Calculated properties

HSE12s run on AcBrS (P4/nmm) finished: calculated band gap = 4.12 eV
HSE06 run on Cu2InGaSeS3 (Cm) finished: mean electron effective mass = 0.15 electron masses
SevenNet-0 (machine-learned potential) run on Hg₂Mg₂SeTe₃ (Cm) finished: bulk modulus = 36 GPa
M06-SX run on Mg₂Se₃TeZn₂ (R3m) finished: calculated smallest direct gap = 1.909 eV
r²SCAN run on Cd₂Se₅Zn₃ (Imm2) finished: calculated band gap = 1.39 eV
HSE06 run on tetragonal MoO₂, +2.4% shear strain between [110] and [001] finished: net magnetic moment = 0.67 μB per atom
PBEsol run on AlInPSb (Pmm2) finished: volume = 26.9 Å³ per atom
rev-vdW-DF2 run on B₂CoLa₂NiRh₄ (I4/mmm) finished: net magnetic moment = 0.05 μB per atom
WC run on InGaN2 (P3m1), at 3 GPa finished: volume = 13.2 Å³ per atom
r²SCAN run on CaSiSr (P4₂/mmc) (remark: without LO-TO splitting) finished: highest zone-center phonon frequency = 233 cm⁻¹
MS2 run on B₃Nb₂ (Imm2) finished: density of states within about 0.2 eV of the Fermi level = 0.486 states/eV per atom
SevenNet-l3i5+D3(BJ) (machine-learned potential) run on Hf₂PtSSe₃Te₂ (Cm), +3% biaxial strain in the (001) plane finished: energy relative to the unstrained cell = 11.46 meV/atom, mean in-plane stress, positive in tension = 2.475 GPa
LDA run on Ag₃Ga₂ (P3̄m1) finished: formation energy = 0.04 eV per atom
vdW-DF-cx run on Co₂VZn (Fm3̄m) (remark: without LO-TO splitting) finished: highest zone-center phonon frequency = 262 cm⁻¹
PBEsol run on K2YO6Br (Fm-3m) finished: volume = 12.9 Å³ per atom
r²SCAN run on Ni₂TeY₂ (P6̄m2), +2% biaxial strain in the (0001) plane, other dimensions held (remark: without LO-TO splitting) finished: highest zone-center phonon frequency = 209 cm⁻¹
PBEsol run on InVO4 (I41/a), on the lattice of ScVO4 (remark: doubtful: two programs disagree under PBEsol; without LO-TO splitting) finished: highest zone-center phonon frequency = 845 cm⁻¹ [measured: unstrained InVO4 (Cmcm): highest zone-centre phonon = 918 cm⁻¹ (Raman)]
PET-OMat-S (machine-learned potential) run on IrSi₂Ti (Pmc2₁) finished: formation energy = -0.51 eV per atom
PBEsol+U run on HgMg₂S₄Zn (I4̄2m) finished: mean electron effective mass = 0.19 electron masses
PBEsol run on AlI₆K₂Tl (R3) finished: formation energy = -1.11 eV per atom
B1WC run on O₈Zn₆Zr (Fm3̄m) finished: calculated band gap = 2.64 eV
PBEsol run on Mg₂ScSn (P4/mmm), at 6 GPa finished: density of states within about 0.2 eV of the Fermi level = 0.355 states/eV per atom, mean Fermi velocity = 6.531 10⁵ m/s
PBEsol run on Ir₃Y₂Zr (P3̄m1) finished: volume = 18.8 Å³ per atom
r2SCAN+rVV10 run on BiRuTa (F4̄3m) finished: mean electron effective mass = 0.21 electron masses
PBEsol run on SrTi2Pt2 (I4/mmm) finished: bulk modulus = 114 GPa
HISS run on O₅V₂ (P1̄), at 3 GPa finished: calculated band gap = 4.19 eV [measured: O5V2 (Pmmn) at ambient pressure: band gap = 2.3 eV]
r²SCAN run on CsI₂ (C2/m), +2% biaxial strain in the (100) plane, other dimensions held finished: mean distance to the nearest neighbour = 3.348 Å, shortest distance from Cs to its first shell of neighbours = 3.839 Å, longest distance from Cs to its first shell of neighbours = 4.397 Å
PET-MAD-S 1.6 (machine-learned potential) run on Cd₂PbSSeTe (I4mm) finished: shear modulus (Hill average) = 22.21 GPa, Young's modulus (Hill average) = 57.62 GPa, elastic constant C11 = 95.10 GPa, elastic constant C12 = 45.12 GPa, elastic constant C13 = 31.52 GPa, elastic constant C33 = 50.16 GPa
PET-OMAD-S (machine-learned potential) run on La₂ScSn₂ (Immm) finished: lowest optical phonon at the zone centre (negative if imaginary) = -41.40 cm⁻¹
PBEsol run on Li₂S₃SeTa₂ (P3m1), -0.75% uniaxial strain along [1-100] finished: calculated band gap = 0.65 eV
r²SCAN run on AsHf₂Mg₂P₃ (Pm) finished: mean distance from As to its 6 nearest neighbours = 2.709 Å, mean distance from P to its 6 nearest neighbours = 2.667 Å
SG4 run on BeZnCd4S6 (Cm) finished: hole mass (harmonic mean over directions) = 0.414 m_e